DFT results

Within RPBE, red bronze KMo3O9 is found to have a net moment of 0.00 μB/atom. orthorhombic Ag1 Cs2 F4 (Cmce) was studied in B3LYP, where its net moment equals 0.14 μB/atom. In experiments on it, the saturation moment per atom is 0.1143 μB (K2NiF4-type layered perovskite, powder, 5 K, field-magnetization scan). cubic Cs2KMnF6 was studied in revPBE+D3, where its net moment equals 0.40 μB/atom. hexagonal B2 Co3 Y1 (P6/mmm) was studied in vdW-DF2, where its net moment equals 0.00 μB/atom.